{"compound": "La3IrNi2Pb3", "space_group": "P-62m", "system": "(0001) in-plane biaxial strain of -2.25%", "method": "GGA-PBEsol", "volume [Å³ per atom]": 22.3}
{"compound": "SmMnGa", "space_group": "P4/nmm", "method": "GGA-PBEsol", "volume [Å³ per atom]": 20.2}
{"compound": "AgCu2MnSe4", "space_group": "Fmm2", "method": "GGA-PBEsol", "volume [Å³ per atom]": 21.1}
{"compound": "CuVF6", "space_group": "R-3", "method": "CHGNet 0.3.0 (machine-learned potential)", "volume [Å³ per atom]": 13.4}
{"compound": "Cu8FeCo", "space_group": "Cmmm", "method": "MACE-MPA-0 (machine-learned potential)", "volume [Å³ per atom]": 11.9}
{"compound": "RbTe", "space_group": "Pbam", "system": "+2.4% uniaxial strain along [100]", "method": "LDA", "volume [Å³ per atom]": 36.4}
{"compound": "CrV2MoN4", "space_group": "P3m1", "system": "P3m1 configuration, 9% heteroatomic pairs", "method": "r²SCAN", "volume [Å³ per atom]": 8.8}
{"compound": "TaGeW2Si2", "space_group": "Amm2", "system": "at 15 GPa", "method": "PET-OMat-S (machine-learned potential)", "volume [Å³ per atom]": 14.3}
{"compound": "Sb2S2Se", "space_group": "R3m", "method": "r²SCAN+D3(BJ)", "volume [Å³ per atom]": 25.0}
{"compound": "Au2GaSn2", "space_group": "Cmc21", "system": "+2.4% uniaxial strain along [010]", "method": "HSE12s", "volume [Å³ per atom]": 24.4}
{"compound": "RuNiCu3Al5", "space_group": "P4mm", "method": "HSE", "volume [Å³ per atom]": 13.0}
{"compound": "C16H6S6", "space_group": "C2/c", "method": "PET-MAD-S 1.6+D3(BJ) (machine-learned potential)", "volume [Å³ per atom]": 12.6, "observed": "volume = 12.73 Å³/atom (160 K, diffraction)"}